Cs₂Se₄Si in C2/m / DFT-r2SCAN / formation enthalpy -1.04 eV atom⁻¹
BiO₄Sc in P2/c, non-spin-polarized / DFT-HSE06 / formation enthalpy -1.97 eV atom⁻¹
As₂Li₄Y in R3̄m / DFT-PBEsol / formation enthalpy -0.87 eV atom⁻¹
Au₃Ga₅Sc₂ in Cmc2₁ / DFT-r2SCAN / formation enthalpy -0.56 eV atom⁻¹
Dy2PdGa3 in Cm / DFT-r2SCAN / formation enthalpy -0.85 eV atom⁻¹
rocksalt-derived Mg₂N₃Nb in C2/m / DFT-HSE06 / formation enthalpy -1.09 eV atom⁻¹
TiNb2C3 in C2/m / DFT-PBEsol / formation enthalpy -0.74 eV atom⁻¹
Sc₆Te₂Zn in P6̄2m / DFT (LDA) / formation enthalpy -0.71 eV atom⁻¹
O₈Si₂V₃ in Cmce / r2SCAN+U+rVV10 / formation enthalpy -2.73 eV atom⁻¹
Ga₃PrZn in I4mm / DFT-r2SCAN / formation enthalpy -0.54 eV atom⁻¹
AlInO₃ in P6₃/mmc / DFT-r2SCAN / formation enthalpy -2.55 eV atom⁻¹
Al₄Mn in I4/m / DFT-r2SCAN / formation enthalpy -0.15 eV atom⁻¹; vs lab value: Al4Mn (P63/mmc): formation enthalpy = -108.4 kJ/mol
NdB6 in Pm-3m / DFT-r2SCAN / formation enthalpy -0.55 eV atom⁻¹; vs lab value: formation enthalpy = -327 kJ/mol, or -0.484 eV per atom (at 298 K)
BrF5 in Cmc21 / HSE06+D3 / formation enthalpy -0.91 eV atom⁻¹
BaP₂Si in I4̄2d / DFT-r2SCAN / formation enthalpy -0.84 eV atom⁻¹
ScHf2C3 in P-3m1 / DFT-r2SCAN / formation enthalpy -0.85 eV atom⁻¹
Li2Mg2Ge5O13 in P-1 / DFT-r2SCAN / formation enthalpy -2.08 eV atom⁻¹
ordered HgGe₀.₅Si₀.₅As₂ in I4̄ / DFT-r2SCAN / formation enthalpy -0.02 eV atom⁻¹
CrRu₃ in P6₃/mmc / DFT-r2SCAN / formation enthalpy 0.04 eV atom⁻¹
Bi₂Pr₃Te in C2/c / r2SCAN+rVV10 / formation enthalpy -1.41 eV atom⁻¹
Bi₄GeTe₇ in P3̄m1 / optB86b-vdW / formation enthalpy -0.20 eV atom⁻¹; vs lab value: formation enthalpy = -191 kJ/mol (quantitative DTA)
AsCuGeTe in R3m / HSE06+D3 / formation enthalpy -0.01 eV atom⁻¹
Al₂Li₃Zn in P2₁/m / DFT-r2SCAN / formation enthalpy -0.21 eV atom⁻¹
Ag₃Hg₂In₃Te₈ in P4̄ / r2SCAN+rVV10 / formation enthalpy -0.28 eV atom⁻¹
NaCu5O2(SeO3)2Cl3 in Pnma / r2SCAN+U / formation enthalpy -0.98 eV atom⁻¹
Sr6Nb7O21 in R-3 / r2SCAN+rVV10 / formation enthalpy -3.18 eV atom⁻¹
SbTi₂Zr in Cmcm / DFT-PBEsol / formation enthalpy -0.54 eV atom⁻¹
Cd₂Se₃Zn in Imm2 / DFT-HSE06 / formation enthalpy -0.79 eV atom⁻¹
In₃La₃Pd₂ in P6̄2m / DFT-r2SCAN / formation enthalpy -0.78 eV atom⁻¹
Ge₂Nb₃ in P4/mbm / r2SCAN+rVV10 / formation enthalpy -0.52 eV atom⁻¹
tetradymite-type Sb₂SeTe₂ / vdW-DF-cx / formation enthalpy -0.18 eV atom⁻¹
CaGa₃LaS₇ in P2₁ / r2SCAN+rVV10 / formation enthalpy -1.47 eV atom⁻¹